DFT results

CaNaO4V in Cmcm, no. 63 was studied in r2SCAN, where its volume equals 13.8 Å³ per atom. In experiments on CaNaO4V (Cmcm), the volume is 13.80 Å³/atom (diffraction).